crystal	space group	system	theory	atomic volume [Å³ per atom]	lab value
cubic perovskite barium titanate	-	ε_biax = +0.8% in the (110) plane	CHGNet 0.3.0 (machine-learned potential)	13.3	unstrained BaTiO3 (Pm-3m): volume = 12.89 Å³/atom (diffraction)
thorium dodecaboride	Fm3̄m	pressurized to 5 GPa	SevenNet-l3i5 (machine-learned potential)	8.2	-
titanium orthosilicate	P2₁	-	rSCAN	20.4	-
AgAl	P6̄m2	ε_biax = +2% in the (0001) plane	TPSS	16.8	unstrained AgAl (R-3m): volume = 17.18 Å³/atom (diffraction)
CdZnTe₂	P3m1	-	PET-OMAD-S (machine-learned potential)	31.1	-
TiW2NbSi4	Pmm2	+1.6% uniaxial strain along [100]	PET-OMat-S (machine-learned potential)	15.3	-
CdHgZnSe₃	Imm2	-2.25% uniaxial deformation along [100]	Stillinger-Weber (force field)	25.8	-
Ge₂Al₂Te₅	P3̄m1	pressurized to 1 GPa	LDA	24.9	-
Zn4GeSiO8	I-4	+3% uniaxial strain along [100]	MACE-MPA-0+D3(BJ) (machine-learned potential)	12.0	-
TiSi₃O₈	R3̄m	ε_biax = -0.75% in the (112̄0) plane	rigid-ion Morse (force field)	18.1	-
Li₂ZrMoO₆	R3	-	PBE	11.0	-
hexagonal close-packed iridium	-	-	r2SCAN	14.4	Ir (Fm-3m): volume = 14.15 Å³/atom (diffraction)
ScInGa₂O₆	P3m1	ε_biax = +0.5% in the (0001) plane	PET-OMat-S+D3(BJ) (machine-learned potential)	11.9	-
ReMoO6	P4/mmm	-2% biaxial strain in the (001) plane	r2SCAN	12.9	-
Ag₂TiMoO₆	P4/mmm	-	r2SCAN	11.6	-
BiSbS4	P-6m2	-	PBE+D3(BJ)	22.6	-